Q: What does BEEF-vdW give for 1T-ZrS2 (P-3m1)?
A: The E_f is -1.58 eV atom⁻¹.
Measurements on ZrS2 (P-3m1) find a formation enthalpy of -577.39 kJ/mol (α, 298 K).

Q: What does optB88-vdW give for hexagonal Laves phase LaOs2?
A: The E_f is -0.13 eV atom⁻¹.

Q: What does LAK give for chromous orthosilicate (Cr2SiO4) (Fddd)?
A: The E_f is -2.42 eV atom⁻¹.

Task: estimate the r²SCAN result for rock-salt LaTe (Fm-3m).
Answer: E_f -1.84 eV atom⁻¹
In the lab, LaTe (Fm-3m) shows a formation enthalpy of -279.2 kJ/mol, or -1.447 eV/atom (298 K, Knudsen effusion mass spectrometry).

Task: estimate the SCAN result for caesium silver antimony chloride double perovskite (Fm-3m).
Answer: E_f -1.51 eV atom⁻¹

Task: estimate the vdW-DF-cx result for LaAu2Ge2 (I4/mmm).
Answer: E_f -0.64 eV atom⁻¹

Task: estimate the optB88-vdW result for CdI2-type GeI2 (P-3m1).
Answer: E_f -0.36 eV atom⁻¹
Experiment gives GeI2 (P-3m1) a formation enthalpy of -77.83 kJ/mol (powder, 298 K, solution calorimetry).

Task: estimate the revPBE+D3 result for Rh2Si (Pnma).
Answer: E_f -0.85 eV atom⁻¹

Task: estimate the r²SCAN result for plumbous oxide (PbO) (P4/nmm).
Answer: E_f -1.25 eV atom⁻¹
In experiments on it, the formation enthalpy is -217.3 kJ/mol (litharge, 298 K).

Task: estimate the r2SCAN-L result for Au2HfAl (Fm-3m).
Answer: E_f -0.42 eV atom⁻¹

Task: estimate the vdW-DF-cx result for chromium germanium carbide MAX phase (P63/mmc).
Answer: E_f -0.16 eV atom⁻¹

Task: estimate the HSEsol result for α-Bi2O2(SeO3) (Aem2).
Answer: E_f -1.12 eV atom⁻¹
Experimentally, it has a formation enthalpy of -884.5 kJ/mol, or -1.146 eV/atom (298.15 K, determinations scatter widely, none recommended, decomposition vapour pressure).